Computed values

We ran DFT (r2SCAN) on B19 MoIr (Pmma, No. 51) and found that its enthalpy of formation is -0.34 eV per atom.

When Pr3Nd2Pt2Bi (I-42m, No. 121) is calculated with DFT (r2SCAN), the G-modulus is 20 GPa and the E is 55 GPa.

When K2HgTe (Fm-3m, No. 225) is calculated with r2SCAN+rVV10, the density is 4.90 g cm⁻³ and the E_coh is 2.17 eV per atom.

When VMnFeSi (F-43m) is calculated with r2SCANh, the volume per atom is 10.7 Å³/atom.

When Ba5In2NbO10 (P4/mmm) is calculated with DFT (r2SCAN), the specific surface energy of the easiest face in its most favourable termination is 0.63 J/m².

When F in an interstitial position in Al2Si2O7 (C2/c, No. 15) is calculated with r2SCAN, against HSE06's band edges, the defect donor level below the conduction band edge is 5.74 eV, the energy of the defect's acceptor level (E_VBM = 0) is 1.93 eV and the deepest defect level measured from the nearest band edge is 1.93 eV.

Experiment gives AgI (P6mm) a volume of 34.45 Å³/atom (diffraction). When AgI (Fm-3m) is calculated with HSE06+D3, the volume per atom is 27.0 Å³/atom.

When Ru3Pt (R-3m, No. 166) (without spin polarization) is calculated with DFT (r2SCAN), the volume per atom is 14.0 Å³/atom.

When ordered ThTe1.5Se1.5 (Pm, No. 6) is calculated with DFT (r2SCAN), the enthalpy of formation is -1.42 eV per atom.

We ran DFT (r2SCAN) on the (001) surface plane of MnPt4 (C2/m, No. 12) (remark: on (001), next to Pt) and found that its activation barrier E_a for H2(ads) dissociation calculated with the r2SCAN functional is 0.00 eV, its r2SCAN saddle-point energy for H2 dissociation is -0.11 eV and its adsorption energy ΔE_ads of H2 dissociated into neighboring fragments, calculated with r2SCAN is -0.75 eV.

When the (010) surface of CoAl3 (Pnma) (no spin) is calculated with DFT (r2SCAN), the surface energy per unit area is 1.73 J/m².

When Mg2ZnO3 (P-3m1) is calculated with HSE06 with spin-orbit coupling where it matters, at 300 K, the HSE06 electron DOS mass is 0.33 mₑ.

We ran DFT (r2SCAN) on the (10-10) surface of Ti4CuO2 (P63/mmc) and found that its surface energy per unit area is 1.62 J/m².

When Zn6Ti13O32 (R3, No. 146) is calculated with hybrid DFT (HSE06), the magnetic moment is 0.00 μB per atom.

When Al2Ge3O9 (P-1, No. 2) is calculated with a search for surface states (r2SCAN) (remark: may differ on a face or cut of like energy), the calculated combined extension of occupied and unoccupied surface states into the gap is 1.38 eV, the calculated energy by which filled surface states extend into the bandgap is 1.19 eV and the calculated energy depth to which empty surface states extend into the bandgap is 0.20 eV.

We ran DFT (r2SCAN) on La4Ru15SbAs45Te3 (R3) and found that its enthalpy of formation is -0.50 eV per atom.

When ScZrGe2 (Amm2, No. 38) is calculated with r2SCAN+rVV10, the G-modulus is 70 GPa and the E is 175 GPa.

We ran DFT (LDA) on WMoB2 (I41md) and found that its incompressibility is 360 GPa.

We ran r2SCAN+rVV10 on Li2Cr2O7 (P2_1/c, No. 14) and found that its volume per atom is 11.2 Å³/atom.

We ran DFT (r2SCAN) on LaTa2VO9 (P2_1, No. 4) and found that its magnetic moment is 0.00 μB per atom.

When Co2B (P6_222, No. 180) is calculated with DFT (r2SCAN), the incompressibility is 283 GPa.

We ran DFT (r2SCAN) on CdIn2N2 (P63/mmc) and found that its enthalpy of formation is 0.14 eV per atom.

We ran r2SCAN+rVV10 on ordered Mg0.75Zn0.25BeTe2 (P1, No. 1) and found that its incompressibility is 50 GPa.

We ran DFT (r2SCAN) on ZrCu2Cd (Fm-3m, No. 225) and found that its incompressibility is 127 GPa.